At the vdW-DF3-opt2 level, dolomite (CaMgC₂O₆) shows an elastic constant C33 of 112 GPa, an elastic constant C44 of 42.4 GPa and an elastic constant C66 of 68.6 GPa. As measured, it has a C33 of 112.8 GPa (ultrasonic) and a C44 of 39.8 GPa (ultrasonic).
According to rVV10, FeNbSb half-Heusler has an elastic constant C33 of 294 GPa, an elastic constant C44 of 63.4 GPa and an elastic constant C66 of 63.4 GPa.